Simulation summary

PBE+D3(BJ) predicts that InGaSe2Te (space group R3m) has an atomic volume of 24.8 Å^3/atom. Measurements on InPO4 (orthorhombic, Cmcm) find a band gap of 4.5 eV. r²SCAN gives indium phosphate (space group #62) a theoretical band gap of 3.74 eV. PBE+SOC predicts that MgHgTe10 (space group C2/m) has an electronic DOS in a window of about ±0.4 eV centered on the Fermi energy of 0.328 states/eV per atom. MACE-MPA-0 (machine-learned potential) predicts that In₂NAs (space group #160) has an atomic volume of 22.3 Å^3/atom. GGA-PBEsol gives ScInN2 (space group R-3m) (+3% uniaxial strain along [1-100]) a strain-induced change in total energy of 10.14 meV/atom and an axial stress under uniaxial loading (tensile positive) of 8.826 GPa. PET-MAD-S 1.6 (machine-learned potential) predicts that a 2D slab of ordered Hf₀.₅Zr₀.₅O₂ has a min. optical phonon freq. at Γ (imag. as negative) of 61.38 cm⁻¹. GGA-PBEsol predicts that W₂MoSi₆ (space group #21) (+0.75% isotropic strain within the (001) plane) has a strain-induced change in total energy of 1.948 meV/atom and an average in-plane normal stress (+ tensile, − compressive) of 3.178 GPa. PBE+U gives Ba₂LuVO₆ (space group #225) a net magnetic moment μ of 0.00 μ_B/atom. LDA gives ordered Al₀.₅Ga₀.₅As (space group #8) a theoretical band gap of 1.09 eV. optB88-vdW gives 2H-gold (+1% isotropic strain within the (112̄0) plane) a min. optical phonon freq. at Γ (imag. as negative) of 33.66 cm⁻¹. PET-OMat-S (machine-learned potential) predicts that Co₂OS (space group #187) (remark: doubtful: the cell is unstable against strain in DFT) has a bulk elastic modulus of 92 GPa. GFN1-xTB (tight binding) predicts that Si2GeSn (space group Pmm2) (+3% uniaxial strain along [001], other dimensions held) has a strain-induced change in total energy of 6.965 meV/atom and an axial stress under uniaxial loading (tensile positive) of 2.973 GPa. In experiments on Cu (Fm-3m), the C44 is 75.4 GPa (cubic, single crystal, 298 K). GGA-PBE predicts that fcc copper has an elastic constant C44 of 81.33 GPa. Experiment gives GeS2 (I-42d) a volume of 22.88 Å³/atom (diffraction). PBE+D3(BJ) predicts that germanium disulfide (space group #205) has an atomic volume of 17.7 Å^3/atom. mBJ gives ordered Ge₀.₅Si₂.₅N₄ (space group #6) a theoretical band gap of 5.32 eV. TPSS gives PtNi₂ (space group #139) an electronic DOS in a window of about ±0.2 eV centered on the Fermi energy of 1.403 states/eV per atom, an average Fermi velocity of 3.025 10⁵ m/s, a spin polarization near the Fermi level of -69.55 % and a largest local magnetic moment (spin contribution) of 0.728 μ_B. LDA gives InGaAl₄As₆ (space group #21) (+2.4% isotropic strain within the (001) plane) an effective mass of electrons of 0.06 mₑ. PET-MAD-S 1.6 (machine-learned potential) predicts that TlSe-type InTlTe₂ (space group #140) has a formation energy from the elements of -0.51 eV per atom. GGA-PBE gives Zn2AsF (space group R3m) (at 2 GPa) (remark: doubtful) an electronic DOS in a window of about ±0.2 eV centered on the Fermi energy of 0.044 states/eV per atom. GGA-PBE predicts that ordered In₀.₂₅Al₀.₇₅N (space group #156) has a directional harmonic mean hole mass ⟨1/m_h*⟩⁻¹ of 0.733 mₑ. When ZnTe (P63mc) is measured, the volume is 27.59 Å³/atom (diffraction). MACE-MPA-0 (machine-learned potential) gives wurtzite zinc telluride an atomic volume of 29.9 Å^3/atom. LAK predicts that Rb₂Ni₃S₄ (space group #69) has an effective mass of electrons of 1.08 mₑ. GGA-PBE predicts that TlAu3O2 (space group P-3m1) has a formation energy from the elements of -0.13 eV per atom. LDA (VWN) predicts that ZrMoN₂ (space group #164) has an electronic DOS in a window of about ±0.2 eV centered on the Fermi energy of 0.315 states/eV per atom and an average Fermi velocity of 3.635 10⁵ m/s.